{"formula": "CsPdNiF₅", "sg": "Imma", "xc": "PBE+U", "magnetization M [μB/atom]": 0.00}
{"formula": "nickel", "sg": "I4/mmm", "xc": "DFT (r2SCAN)", "remark": "doubtful", "magnetization M [μB/atom]": 0.67, "experiment": "Ni (fcc, Fm-3m): saturation moment per atom 0.606 μB (0 K)"}
{"formula": "B1 gadolinium nitride", "xc": "hybrid DFT (HSE06)", "magnetization M [μB/atom]": 3.50, "experiment": "saturation moment per atom 3.3 μB (0 K)"}
{"formula": "MnFe₂Co₂", "sg": "Fmmm", "case": "+1.5% biaxial strain in the (001) plane", "xc": "DFT-PBEsol", "magnetization M [μB/atom]": 2.04}
{"formula": "CrTiVN3", "sg": "P-3m1", "xc": "DFT (LDA)", "magnetization M [μB/atom]": 0.00}
{"formula": "Fe₂CoNi", "sg": "P4mm", "xc": "DFT-PBEsol", "magnetization M [μB/atom]": 1.79}
{"formula": "Ca3Mn2CrO8", "sg": "P21", "xc": "DFT (r2SCAN)", "magnetization M [μB/atom]": 0.71}
{"formula": "Ni3Fe", "sg": "Fm-3m", "xc": "DFT-PBE", "magnetization M [μB/atom]": 1.10, "experiment": "Ni3Fe (Pm-3m): saturation moment per atom 1.183 μB (magnetic induction)"}
{"formula": "LiFeHf₂F₁₁", "sg": "C2/m", "xc": "PBE+U", "magnetization M [μB/atom]": 0.27}
{"formula": "cubic LaFeO3", "sg": "Pm-3m", "case": "at 7.5 GPa", "xc": "DFT (r2SCAN)", "remark": "doubtful", "magnetization M [μB/atom]": 0.76, "experiment": "LaFeO3 (orthorhombic perovskite, Pnma) at ambient pressure: saturation moment per atom 0.0088 μB (single crystal, in a saturating field, weak ferromagnetic moment of canted antiferromagnet)"}
{"formula": "Mn₂STe", "sg": "R3̄m", "case": "on the lattice of Cd2STe", "xc": "DFT-PBE", "magnetization M [μB/atom]": 2.45}
{"formula": "Ta₄Co₆RhCu", "sg": "Cm", "xc": "DFT-PBE", "magnetization M [μB/atom]": 0.18}